Simulation summary

crystal  symmetry  system  theory  calculated widest gap near the Fermi level [eV]  calculated gap between filled and empty levels [eV]  experimental value
monoclinic Cd1 Cl2 O1 Pb1  P21/c  neutral vacancy on the Cl sublattice (V_Cl) (2-fold site), 40 atoms per supercell  DFT-PBEsol  1.831  0.390  -
KYIn2I6  R3  -  r2SCAN+D3(BJ)  2.889  2.889  -
Ca3Sn2O7  Cmc21  -  DFT (LDA)  2.794  2.794  -
hexagonal lanthanum copper oxide (LaCuO2)  P63/mmc  -  MS1  2.825  2.825  -
trigonal calcium lead iodide (Ca2PbI6)  P-31m  neutral H interstitial (H_i), 27 atoms per supercell  rVV10  1.685  0.763  -
monoclinic C1 Hg1 N2  P21/c  Zn incorporated on the Hg sublattice (Zn_Hg), x_Zn = 25%  M08-HX  5.550  5.550  -
monoclinic ordered ZnS0.625Te0.375  Cm  -  WC  0.670  0.670  -
CaZn7O8  P3m1  S substituting for O (site 1 of 4), 6.25% S  DFT-HSE06  2.358  2.358  -
B6P3AsSb2  Cm  neutral P-on-B antisite (next to 4 P), 36-atom cell  DFT (LDA)  0.235  0.000  -
monoclinic strontium gallium antimonide (Sr3GaSb3)  P21/c  Cd incorporated on the Ga sublattice (Cd_Ga) (site 1 of 2), site fraction 1/8  DFT-r2SCAN  0.584  0.000  -
cadmium pyroborate  No. 2  Zn replacing B (site 1 of 2), 1-in-8 replacement  DFT-PBEsol  2.055  0.045  -
rhombohedral calcium nickel oxide (Ca4NiO6)  R-3c  Pt incorporated on the Ni sublattice (Pt_Ni), site fraction 1/4  EV93  1.231  1.231  -
chalcopyrite ZnSnAs2  -  Ti incorporated on the Sn sublattice (Ti_Sn), x_Ti = 10%  DFT-HSE06  1.087  1.087  undoped ZnSnAs2 (I-42d): band gap 0.75 eV
2H-MoS2  P63/mmc  Se substituting for S, 1 in 16  vdW-DF3-opt2  0.836  0.836  -
orthorhombic ordered ZnSe0.75Te0.25  Pmm2  -  HSE06+D3(BJ)  2.160  2.160  -
Al5As4Sb  Cm  Ge substituting for As (site 2 of 2), 1 in 12  TASK  1.859  0.000  -